monoclinic Al6P3SbAs2 (C2, monoclinic) was studied in GGA-PBE, where its mean interatomic distance between antimony and its 4 nearest neighbouring atoms equals 2.621 Å and its mean interatomic distance between arsenic and its 4 nearest neighbouring atoms equals 2.469 Å.
Within PBE+D3, the P(Sb) defect (next to 1 Cd and 3 Sn) in rhombohedral SnCdSb2 (R3m, rhombohedral) (1 in every 14 substituted) (remark: doubtful: it includes the strain energy of another functional's geometry) is found to have a substitutional energy of 0.29 eV.
Within GGA-PBEsol, the Vac(Ta)^{0} defect in LiNbO3-type lithium tantalate (calculated in a cell of 40 atoms) is found to have a mean outward relaxation of the nearest neighbours around the defect of 0.265 Å and a displacement d_max of the most displaced host atom of 0.706 Å.
In the lab, LaHg (Pm-3m) shows a volume of 28.85 Å³/atom (diffraction). CsCl-type LaHg (Pm-3m) was studied in PET-OMAD-S (machine-learned potential), where its mean atomic volume equals 28.2 Å3/atom.
The Cd(Ga) defect in cubic Ga4Sb3P (P-43m, cubic) (1 in every 16 substituted) was studied in r²SCAN, where its mean density of states in a window of roughly ±0.4 eV centred on EF equals 0.187 states/eV per atom.
Within GGA-PBEsol, a (0001)-oriented surface of hexagonal CdAg3 (P63/mmc, hexagonal) (slab thickness = 4.8 Å) is found to have a surface energy per unit area of 0.88 J m⁻².
Experimentally, bulk KI (Fm-3m) has a band gap of 6.3 eV. Within PW91, a (001)-oriented surface of NaCl-type potassium iodide (slab thickness = 18.0 Å) is found to have a calculated bandgap energy of 3.90 eV.
Within GGA-PBE, Rb2TaNbO6 (I4mm) (remark: doubtful) is found to have a directional harmonic mean hole mass ⟨1/mh*⟩⁻¹ of 1.634 m₀.
As measured, AgGaS2 (I-42d) has a band gap of 2.75 eV (298 K). Within PBE0@PBE, chalcopyrite silver gallium sulfide (I-42d, tetragonal) is found to have a calculated smallest direct gap of 2.941 eV.
The (100) surface of CoAsP (P21) (5.2 Å film) was studied in GGA-PBEsol, where its work function Φ equals 4.78 eV.
Within r²SCAN+rVV10, a two-dimensional (2D) nanosheet of monoclinic ZrHfS4 (C2/m, monoclinic) (3-layer-thick film) is found to have an EA of 5.36 eV.
A (110)-oriented surface of monoclinic W6C5 (C2/m, monoclinic) (slab thickness = 4.4 Å) was studied in GGA-PBE (remark: doubtful: it includes the strain energy of another functional's geometry), where its surface energy per unit area equals 2.51 J m⁻².
Within PBEsol+D3(BJ), GaAl3 (P21/m) is found to have a mean density of states in a window of roughly ±0.2 eV centred on EF of 0.396 states/eV per atom.
Within vdW-DF-cx, a two-dimensional (2D) nanosheet of tetragonal In2SbBi (P4mm, tetragonal) (layer count 1) is found to have a mean density of states in a window of roughly ±0.2 eV centred on EF of 0.239 states/eV per atom.
A thin (001)-oriented layer of CaGe (t ≈ 8 Å, outermost Ca atoms replaced with Gd) was studied in DFT-LDA (remark: doubtful), where its mean density of states in a window of roughly ±0.2 eV centred on EF equals 0.818 states/eV per atom and its spin polarization near the Fermi level equals -46.68 %.
A two-dimensional (2D) nanosheet of PtSn2SSe5 was studied in GGA-PBE (remark: doubtful), where its EA equals 4.56 eV.